Computed values

Crystal  Space group  System  Functional  Remark  Valence band maximum below the vacuum level [eV]  observed
ordered AlSe0.5S0.5  -  nanosheet  DFT-PBEsol  doubtful  6.03  -
ordered W0.5Mo0.5O2  -  Ru_Mo defect in a sheet, 1 of 6 replaced  AM05  -  6.02  -
trigonal CdHg2Se3(11-20)  P3m1  8.7 Å slab  DFT-PBE  -  5.40  -
orthorhombic ordered Zr0.25Ti0.75O2(010)  Cmmm  9.8 Å slab  DFT (LDA)  -  7.33  -
tetragonal CaMoO4(001)  I41/a  5.5 Å slab  DFT-PBE  -  7.07  -
orthorhombic In2GaAsSb2(100)  Imm2  8.9 Å slab  revPBE+D3  -  4.40  -
tetragonal ordered MgSn0.5Si0.5N2(100)  I-4  4.7 Å slab  PBE+D3  -  4.44  -
AlAs  -  film with its surfaces parallel to the (110) planes, approximately 14 Å thick, with Sb on the outermost As sites  revTPSS  -  4.81  -
trigonal Si3H  P-3m1  nanosheet, 1 ML  WC  -  4.61  -
tetragonal SiO2(100)  I41/amd  3.5 Å slab  DFT-PBEsol  -  8.09  SiO2 (amorphous): ionisation energy = 9.4 eV
zinc-blende CdTe  F-43m  (110) surface, 7.0 Å film  RPBE  -  5.21  ionisation energy = 5.8 eV ((110) face)
SiP  -  neutral Si-on-P antisite (site 1 of 3) in a sheet, 36-atom cell  DFT (r2SCAN)  doubtful  5.90  -
cubic HfSiO4(110)  F-43m  5.8 Å slab  DFT (LDA)  -  5.39  -
rhombohedral MgInAlO4(11-20)  R3m  6.6 Å slab  PBE+D3(BJ)  -  5.74  -
triclinic PdPtTe4O10  P-1  nanosheet, 1 ML  hybrid DFT (HSE06)  -  5.11  -
columbite TiO2(001)  -  7.4 Å slab  DFT-PBE  -  6.63  TiO2 (P42/mnm): ionisation energy = 7.36 eV (single crystal, (001) face, photoelectron spectroscopy)
cadmoselite (CdSe)  -  (10-10)-oriented surface, 7.5 Å slab  DFT-PBEsol  -  5.68  CdSe (wurtzite, P63mc): ionisation energy = 6.62 eV (photothreshold)
Sc2Ge2S5  -  nanosheet  optB86b-vdW  -  6.07  -
MgZnO2  I41/amd  (001) surface, 8.5 Å film  PBE0@PBE  -  6.28  -
orthorhombic Au2O3(010)  Fdd2  6.4 Å slab  DFT-PBEsol  -  6.56  -
tetragonal WS3  P4/ncc  nanosheet, 1 ML  DFT (LDA)  -  6.01  -
rhombohedral CdCl2  R-3m  nanosheet, 3L  PBE+D3(BJ)  -  7.96  -
monoclinic ordered W0.5Mo0.5SSe  Cm  nanosheet, 3L  HSE06@PBE  doubtful  5.11  -
Cr3AlO4Cl4  Amm2  sheet, 2 layers  DFT (r2SCAN)  doubtful  6.38  -